* SnCuO2 (space group P4mm), under uniaxial strain of +4.5% in the [001] direction, other dimensions fixed: PBE+D3(BJ) theoretical band-gap energy 0.00 eV
* In2CdSe2Te2 (space group Fmm2): DFT (PBE) theoretical band-gap energy 0.30 eV
* cubic AlAs, P = 3 GPa: HSE06 hybrid DFT theoretical band-gap energy 2.07 eV [experiment: AlAs (F-43m) at ambient pressure: band gap 2.16 eV]
* AuNaO2 (space group C2/m): DFT (PBEsol) theoretical band-gap energy 1.17 eV
* GaBAs2 (space group F-43m): PBE+D3(BJ) theoretical band-gap energy 0.00 eV
* TaLa2KO6 (space group P4mm): RPBE theoretical band-gap energy 2.20 eV
* γ-Si3N4: DFT-LDA theoretical band-gap energy 3.31 eV [experiment: band gap 4.85 eV (powder, soft X-ray emission and absorption)]
* Ni7Pt (space group C2/m): WC theoretical band-gap energy 0.00 eV
* MoSSe (space group P3m1), (0001) plane strained biaxially by +1.5%: HSE06@PBE theoretical band-gap energy 0.79 eV [experiment: MoSSe (P3m1): optical gap 1.68 eV (film, 1 layer, photoluminescence)]
* SnCdO2 (space group P4mm): PBE0@PBE theoretical band-gap energy 1.70 eV
* Co3Mn3Si2 (space group P-4m2): DFT-LDA theoretical band-gap energy 0.00 eV
* P, isolated sheet, uniaxial ε = +0.8% along the shortest lattice translation: r2SCAN meta-GGA theoretical band-gap energy 0.89 eV